Computed values

When MgZrAs2 in I41/amd is calculated with r²SCAN, the volume is 21 Å³/atom.
When AgMgInTe3 in C222_1, No. 20 is calculated with HSE, the theoretical least direct gap is 1.64 eV and the theoretical band gap with spin-orbit coupling is 1.38 eV.
When Ce2AsO2 in P-3m1 is calculated with r²SCAN, the formation energy is -3.0 eV/atom.
We ran the study of adsorption in HSE06 (starting from r2SCAN+rVV10's structures) on the (100) surface of Ag2CdSiTe2Se2 in C2 and found that its adsorption energy of H by HSE06 is 1.19 eV.
We ran r2SCAN+rVV10, averaged at 300 K on Sc2AlSb3O12 in P2_1/c, No. 14 and found that its mean hole mass is 1.91 mₑ.
We ran r²SCAN on Li24Hf12AsN23 in P31m, No. 157 and found that its density is 7.32 g/cm³, its energy above competing phases is 66 meV/atom and its cohesive energy is 5.10 eV/atom.
When a (010)-oriented InSn2Te2I surface in Cmcm, No. 63 is calculated with r2SCAN+rVV10, the ionization energy is 4.1 eV.
When Re2Al2GeSi in Amm2, No. 38 is calculated with r²SCAN, the net magnetic moment is 0.0 μB/atom.
When a (100)-oriented In3GaSe3 surface in Pnnm, No. 58 is calculated with r2SCAN+rVV10, the surface energy is 0.4 J/m2.
When the (10-16) surface of LaY3Se4 in P63/mmc is calculated with r2SCAN+rVV10 (remark: perhaps lowered by a distortion), the surface energy is 0.9 J/m2.
When MnCo6Al5 in Cmmm is calculated with r²SCAN, the volume is 11 Å³/atom.
We ran GW (G0W0 from r2SCAN) on LiCa2AlAs2Se in P2/m, No. 10 (start: r²SCAN) and found that its theoretical band gap is 2.1 eV.
We ran r2SCAN+rVV10 on TaW17MoS35 in Cm, No. 8 and found that its shear modulus is 43 GPa and its Young's modulus is 105 GPa.
We ran HSE on β-cristobalite-type GeO2 in I-42d, No. 122 and found that its formation energy is -1.7 eV/atom. Measurements on GeO2 (phase not stated) find a formation enthalpy of -580 kJ/mol (298 K).
We ran r2SCAN+rVV10 on HgBeTe2 in I-42d and found that its energy of a vacancy of Te in a face is 1.25 eV.
When Hf3Zr3W4N6S8Cl4F2 in P3, No. 143 is calculated with r²SCAN, the density is 6.17 g/cm³ and the cohesive energy is 6.00 eV/atom.
When PdRuSbTe3 in P2_1, No. 4 is calculated with r2SCAN+rVV10, the shear modulus is 48 GPa and the Young's modulus is 124 GPa.
When BaZnSi3P4 in P2_1/m, No. 11 is calculated with G0W0 from r2SCAN, the theoretical band gap by G0W0 is 1.46 eV.
We ran r²SCAN on a (001)-oriented AcIr2Si2 surface in P2_1/c, No. 14 and found that its work function is 2.7 eV.
When the (100) surface of Li3SbSe4 in Pna21 is calculated with r2SCAN+rVV10, the ionization energy is 5.6 eV.
We ran r²SCAN on the (100) surface of ZrCoGa2Al3 in Cmmm (no spin) and found that its surface energy is 1.6 J/m2.
When Ta3Au in R-3m is calculated with r²SCAN, the volume is 18 Å³/atom. In experiments on Ta3Au (Pm-3n), the volume is 17.78 Å³/atom (diffraction).
We ran r2SCAN+rVV10, averaged at 300 K on Pb4Zr3TiO12 in I4mm, No. 107 and found that its mean hole mass is 0.63 mₑ.
We ran HSE on La2MgO4 in I4/mmm, No. 139 and found that its net magnetic moment is 0.0 μB/atom.